DFT results

[HSE06] Cs2Al2Sb2S in C2/m: theoretical band gap = 1.4 eV
[evGW@r2SCAN] BNbO4 in F-43m, #216: theoretical band gap = 7.5 eV
[HSE06] Mg4O3F2 in C2/m, #12: theoretical band gap = 6.3 eV
[HSE06] Sr2AlGeP in P21/m: theoretical band gap = 0.3 eV
[HSE06] Ca2Co3Au in R-3m, #166, -1% (10-10) biaxial strain: theoretical band gap = 0.0 eV
[HISS+SOC] NbRuCu2 in P4/mmm, #123, at the lattice parameters of NbRuIr2: theoretical band gap = 0.0 eV
[GW (G0W0@r2SCAN)] MgCdZnSe3 in R3m, #160, at the lattice parameters of MgCdZnS3: theoretical band gap = 2.9 eV
[PBEsol] ZrGe2O6 in P-31m, #162: theoretical band gap = 3.5 eV
[HISS] Cu4SnSiS6 in Cm, #8: theoretical band gap = 2.2 eV; vs observed: Cu2Sn0.5Si0.5S3 (alloy, Cc): band gap = 1.4 eV
[TASK] MoTeSe in Cm, #8: theoretical band gap = 1.1 eV
[evGW@r2SCAN] Sr2ZnSe2F2 in P-4m2, #115, at the lattice parameters of Sr2ZnTe2F2: theoretical band gap = 3.5 eV
[WC] In2Ga2AsP3 in C2: theoretical band gap = 0.7 eV
[PBEsol] copper(II) aluminate spinel: theoretical band gap = 0.0 eV
[r2SCAN] NiGa2Se4 in P-42m, #111: theoretical band gap = 0.0 eV
[LDA] NbCoPb in F-43m, on the lattice of NbIrPb: theoretical band gap = 0.9 eV
[HSE06] AgBSe2 in C2/m, #12: theoretical band gap = 0.0 eV